DFT results

Task: estimate the HISS result for hexagonal InLaPdPt (P-6m2, no. 187).
Answer: average DOS within approximately ±0.4 eV of the Fermi level 0.373 states/eV per atom

Q: What does HSE06 give for KAuSe (Cmcm)?
A: The lattice parameter a is 6.578 Å, the b lattice parameter is 8.136 Å, the cell length c is 7.076 Å, the density is 5.526 g/cm³, the average nearest-neighbor distance is 2.734 Å and the minimum atomic pair distance r<sub>min</sub> is 2.433 Å.
Experiment gives it a = 6.494, b = 8.107, c = 6.672 Å (diffraction, on the paper's own axes).

Task: estimate the revPBE0 result for Cd3Zn2Se3TeS (Cm).
Answer: calculated electronic band gap 2.03 eV

Q: What does PET-OMAD-S (machine-learned potential) give for orthorhombic Ge<sub>2</sub>PdPt<sub>5</sub>Si (Amm2, no. 38)?
A: The compression modulus is 205 GPa.